Task: estimate the r2SCAN+rVV10 result for K3SbO (Cm).
Answer: volume per atom 30.0 A^3/atom

Q: What does DFT-r2SCAN give for ZrSn (P4/mmm)?
A: The volume per atom is 22.3 A^3/atom.

As measured, InP (F-43m) has a volume of 25.27 Å³/atom (diffraction).
Q: What does r2SCAN+rVV10 give for InP (P42/mnm)?
A: The volume per atom is 26.8 A^3/atom.

Q: What does r2SCAN+rVV10 give for AgAlPo$_{2}$ (#122)?
A: The volume per atom is 33.4 A^3/atom.

In experiments on CuSbS2 (Pnma), the volume is 20.69 Å³/atom (diffraction).
Task: estimate the rev-vdW-DF2 result for chalcostibite CuSbS$_{2}$ (#62).
Answer: volume per atom 20.8 A^3/atom

Q: What does DFT-r2SCAN give for YThCo$_{10}$ (#65) (no spin)?
A: The volume per atom is 13.1 A^3/atom.

Q: What does r2SCANh give for Zn$_{16}$ReP$_{7}$N$_{24}$ (#8)?
A: The volume per atom is 10.6 A^3/atom.

Task: estimate the PBE0 result for Ba$_{23}$Sr$_{6}$BeO$_{30}$ (#1).
Answer: volume per atom 20.2 A^3/atom

Task: estimate the DFT-r2SCAN result for NbVO5 (P4/n).
Answer: volume per atom 13.2 A^3/atom

Q: What does DFT-r2SCAN give for Gd$_{4}$PdGa$_{12}$ (#229)?
A: The volume per atom is 18.8 A^3/atom.

Task: estimate the DFT-r2SCAN result for cubic GaSb.
Answer: volume per atom 28.8 A^3/atom

Task: estimate the HSEsol result for ordered BeGe$_{0.5}$Si$_{3.5}$O$_{9}$ (#1).
Answer: volume per atom 11.9 A^3/atom

Task: estimate the r2SCAN+U result for ordered Mg$_{0.75}$Cd$_{0.25}$VF$_{4}$ (#71).
Answer: volume per atom 12.2 A^3/atom

Task: estimate the DFT-r2SCAN result for YBeAlO$_{4}$ (#62).
Answer: volume per atom 10.4 A^3/atom

Task: estimate the r2SCAN+rVV10 result for K$_{3}$Sr$_{16}$Sm$_{5}$Sb$_{2}$S$_{22}$ (#8).
Answer: volume per atom 27.5 A^3/atom

Q: What does r2SCANh give for TlGa19As20 (I-4)?
A: The volume per atom is 22.9 A^3/atom.

In the lab, Sr3(BO3)P (P63/mmc) shows a volume of 19.02 Å³/atom (diffraction).
Task: estimate the r2SCAN+rVV10 result for Sr3(BO3)P (P63/mmc).
Answer: volume per atom 18.9 A^3/atom

Q: What does DFT-r2SCAN give for Mg2SbN3 (C2/c)?
A: The volume per atom is 10.6 A^3/atom.

Q: What does r2SCAN+rVV10 give for ordered WTe$_{0.5}$Se$_{1.5}$ (#187)?
A: The volume per atom is 21.9 A^3/atom.

Task: estimate the r2SCAN+rVV10 result for AsS$_{2}$ (#4).
Answer: volume per atom 22.7 A^3/atom

Task: estimate the HSEsol result for CsKNaTlF$_{6}$ (#2).
Answer: volume per atom 18.2 A^3/atom

Task: estimate the r2SCANh result for ZnUZr$_{22}$O$_{24}$N$_{16}$ (#6).
Answer: volume per atom 14.3 A^3/atom

Task: estimate the DFT-r2SCAN result for Gd2CrSiO8 (I-4m2).
Answer: volume per atom 13.1 A^3/atom

Q: What does DFT-r2SCAN give for CoAuO$_{2}$ (#194)?
A: The volume per atom is 10.9 A^3/atom.